compound; symmetry; system; theory; ionization potential (IP) [eV]; experiment
monoclinic HgCd2Te3 (010) surface; Cc; -; r2SCAN+rVV10; 5.41; -
beta-NaFeO2-type MgSnN2 (120) surface; -; -; r2SCAN+rVV10; 4.72; -
trigonal RbP3O8 (0001) surface; P-3; -; DFT-r2SCAN; 5.53; -
monoclinic CdZn2Te3 (010) surface; Cc; -; DFT-r2SCAN; 5.42; -
tetragonal BaAu2S2 (103) surface; I41/amd; -; r2SCAN+rVV10; 4.85; -
monoclinic BiSc3S6 (101) surface; P21/m; -; r2SCAN+rVV10; 5.43; -
tetragonal Li2SnN2 (101) surface; I-42d; -; DFT-r2SCAN; 3.38; -
orthorhombic AcTaO4 (010) surface; Cmc21; -; DFT-r2SCAN; 6.48; -
orthorhombic CaGeO3 perovskite (120) surface; -; -; DFT-r2SCAN; 6.85; -
hexagonal Ba3Ir(CN)3 (10-10) surface; P63/m; -; DFT-r2SCAN; 1.97; -
monoclinic Ca3TeO6 (10-2) surface; P21/c; -; DFT-r2SCAN; 4.93; -
rhombohedral NaBiS2 (10-14) surface; R-3m; -; r2SCAN+rVV10; 5.02; -
hexagonal Li2O2; P63/mmc; (10-10) surface; DFT-r2SCAN; 3.64; -
orthorhombic Mg2PN3 (100) surface; Cmc21; -; DFT-r2SCAN; 3.76; -
orthorhombic Rb3GaSb2 (010) surface; Ibam; -; r2SCAN+rVV10; 2.42; -
KZnScTe3; Cmcm; (010) surface; r2SCAN+rVV10; 3.14; -
orthorhombic MgCrO4 (011) surface; Cmcm; spin polarization neglected; DFT-r2SCAN; 7.84; -
rhombohedral Al2CS (0001) surface; R-3m; -; DFT-r2SCAN; 5.84; -
tetragonal LiPN2 (110) surface; I-42d; -; DFT-r2SCAN; 6.32; -
tetragonal LaBiOS2 (001) surface; -; -; r2SCAN+D4; 5.31; -
YAlO3; P63cm; (11-20) surface; r2SCAN+rVV10; 5.78; -
triclinic Cu3Nb2O8 (001) surface; P-1; -; r2SCAN+rVV10; 6.94; -
RbLaO2; R-3m; (10-14) surface; DFT-r2SCAN; 3.48; -
Mg2TeSe; R3m; (11-20) surface; DFT-r2SCAN; 5.97; -
calcite-type FeBO3 (10-14) surface; -; -; r2SCAN+U+rVV10; 7.29; -
ilmenite-type MgSnO3; R-3; (0001) surface; DFT-r2SCAN; 6.21; -
orthorhombic Cs2MoO4 (001) surface; -; -; DFT-r2SCAN; 5.71; -
CdZnGe2P4; I-4; (100) surface; DFT-r2SCAN; 5.20; -
orthorhombic ZnSiAsP (102) surface; I212121; -; DFT-r2SCAN; 5.44; -
CdCN2; R-3m; (01-12) surface; r2SCAN+rVV10; 5.00; -
alpha-SnS; Pnma; (100) surface; r2SCAN+rVV10; 4.60; ionisation energy 4.71 eV (single crystal, (100) face, XPS valence band edge and secondary electron cutoff)
scheelite-type BaWO4 (001) surface; -; -; r2SCAN+rVV10; 7.19; -